DFT results

CaPdS2O (Cmcm) by r2SCAN → cell volume per atom 17.5 Å³/atom
LaBi2O4Cl (P4/mmm), +1% biaxial strain in the (001) plane by AM05 → calculated band gap 1.17 eV; vs experiment: unstrained LaBi2O4Cl (P21/c): band gap 2.79 eV (powder, optical absorption edge)
CdAl4Sb4Te (R3m) by PBEsol → calculated Eg (direct) 1.151 eV
FeRhAg (P4/nmm) by r2SCAN (remark: not the ground state) → near-Fermi-level density of states (DOS, window half-width ≈ 0.2 eV) 0.967 states/eV per atom, spin polarization near EF -12.98 %, largest on-site spin moment 3.077 μ_B
W2CrTe4Se2 (P3m1), no spin by vdW-DF-cx (remark: doubtful: it includes the strain energy of another functional's geometry) → ΔE vs. ferromagnetic start 86.45 meV per Cr atom
Co4N (Pm-3m) by MS-PBEl → near-Fermi-level density of states (DOS, window half-width ≈ 0.2 eV) 0.993 states/eV per atom, spin polarization near EF -77.44 %, largest on-site spin moment 2.027 μ_B; vs experiment: Co4N (Pm-3m): ordered moment 1.48 μB (film, for Co, 300 K, XMCD)
Pd4Ag3Sn2 (C2/m) by r2SCAN → near-Fermi-level density of states (DOS, window half-width ≈ 0.2 eV) 0.277 states/eV per atom
FeS (P63/mmc), on the lattice of VS by LDA → magnetic moment 0.87 μ_B/atom
CoCuO4 (I41md), at 12 GPa by HSE06 → calculated band gap 0.00 eV
BaOsGeO6 (P-31c) by PBEsol → cell volume per atom 14.4 Å³/atom
Au2ZnSiSe2Te2 (C2) by PBEsol → bulk modulus B0 40 GPa
PMCA Ag2ZnSnS4 (P-42m), P-42m order with 67% unlike pairs by PET-OMat-S (machine-learned potential) → ΔE vs. P-42c order 7.492 meV/atom
PuGe (Pnma), +1% biaxial strain in the (100) plane by PBEsol → near-Fermi-level density of states (DOS, window half-width ≈ 0.2 eV) 3.008 states/eV per atom, spin polarization near EF 87.63 %, largest on-site spin moment 5.025 μ_B, strain energy per atom 1.412 meV/atom, average of the two in-plane principal stresses (tension taken as positive) 0.824 GPa
InAl3N3Sb (Cm) by PBEsol → cell volume per atom 15.7 Å³/atom
U3Os2NiAl3 (P-62m) by PBEsol → lowest q = 0 optical phonon frequency ν_opt (minus sign if imaginary) 68.02 cm⁻¹
CaHfPb2O6 (P4mm) by AM05 → calculated Eg (direct) 1.570 eV
CO2 (Pbcn) by HSE06+D3 → lowest q = 0 optical phonon frequency ν_opt (minus sign if imaginary) 19.49 cm⁻¹
Sr4Au2O (P21/m) by PBEsol → cell volume per atom 30.6 Å³/atom
chloranil (C6Cl4O2), at 4.5 GPa by vdW-DF-C09 → calculated Eg (direct) 0.865 eV
CeRu2As2 (I4/mmm), -1% biaxial strain in the (001) plane by PET-OMat-S (machine-learned potential) → cell volume per atom 18.2 Å³/atom
TiSiO4 (Cmmm) by PBEsol → harmonic mean of the directional hole effective masses 1.778 m0, Hill shear modulus 149.7 GPa, VRH Young's modulus 375.9 GPa, ν (Hill average) 0.256, speed of sound (longitudinal, polycrystalline) 10.36 km/s
MgZnBiSbN4 (Pc), -1% biaxial strain in the (001) plane by PBEsol → median energy of optical transitions 4.143 eV, strain energy per atom 0.625 meV/atom, average of the two in-plane principal stresses (tension taken as positive) -0.603 GPa
ordered In0.5Ga0.5S0.25Se0.75 (Pm), -2.4% biaxial strain in the (001) plane by vdW-DF-C09 → harmonic mean of the directional hole effective masses 0.341 m0
TiNb3S8 (P-3m1) by LDA → cell volume per atom 17.6 Å³/atom